Computed values

Formula & Space group & Case & Method & Remark & Result & measured \\
\hline
tetragonal Ca₄Ti₃O₁₀ & I4/mmm, No. 139 & - & PBEsol+U & - & computed smallest direct gap 2.845 eV & - \\
hexagonal RbZrBr₃ & P6₃/mmc, No. 194 & - & DFT (LDA) & - & lowest optical phonon at the zone centre (negative if imaginary) -33.85 cm⁻¹ & - \\
rhombohedral PdCu₂Zn₂ & R-3m, No. 166 & - & DFT-r2SCAN & - & volume 13.0 Å³ per atom & - \\
monoclinic Mg₃WN₄ & C2/m, No. 12 & under biaxial strain of +1% in the (001) plane & mTASK & - & electron effective mass 1.35 electron masses & - \\
trigonal Zn₆STe₅ & P3m1, No. 156 & - & DFT-r2SCAN & - & volume 27.0 Å³ per atom & - \\
rutile hafnia & P4₂/mnm, No. 136 & - & DFT-r2SCAN & - & shear modulus (Hill average) 112.2 GPa; Young's modulus (Hill average) 290.5 GPa; elastic constant C11 294.6 GPa; elastic constant C12 206.8 GPa; elastic constant C13 160.0 GPa & HfO2 (P21/c): shear modulus 109.2 GPa (powder, sonic resonance at room temperature); HfO2 (phase not stated): Young's modulus 220 GPa \\
triclinic Zr₁₀CrW & P-1, No. 2 & under biaxial strain of +0.8% in the (001) plane & HISS & - & computed band gap 0.00 eV & - \\
hexagonal UPd₂Sn₃ & P6/mmm, No. 191 & - & PET-OMat-S (machine-learned potential) & not the ground state; without LO-TO splitting & highest zone-center phonon 228 cm⁻¹ & - \\
tetragonal Ru₂Co₂Cu & I4mm, No. 107 & - & DFT-PBEsol & - & lowest optical phonon at the zone centre (negative if imaginary) 109.9 cm⁻¹ & - \\
Rb2SiH6 & Fm-3m & -1% biaxial strain in the (111) plane & DFT-r2SCAN & - & volume 14.6 Å³ per atom & - \\
FeNiLi2 & P4mm & - & DFT-PBEsol & without LO-TO splitting & highest zone-center phonon 370 cm⁻¹ & - \\
tetragonal Au₅Al & P4/mmm, No. 123 & - & HISS & - & computed band gap 0.00 eV & - \\
monoclinic Ru₄Fe₂NiAl₇ & C2/m, No. 12 & - & DFT-PBEsol & - & computed band gap 0.00 eV & - \\
tetragonal TaRu₂Al₅ & I4/mmm, No. 139 & - & DFT-r2SCAN & - & elastic constant C33 216.3 GPa; elastic constant C44 100.3 GPa; Poisson's ratio (Hill average) 0.250; longitudinal speed of sound in a polycrystal 6.194 km/s; transverse speed of sound in a polycrystal 3.577 km/s; elastic Debye temperature 481.4 K & - \\
monoclinic YAu₂Cu₃O₆ & C2/m, No. 12 & - & DFT-r2SCAN & doubtful & hole mass (harmonic mean over directions) 3.393 m_e & - \\
tetragonal Li₂MgPbS₄ & I-4, No. 82 & - & PET-MAD-S 1.6 (machine-learned potential) & - & bulk modulus 37 GPa & - \\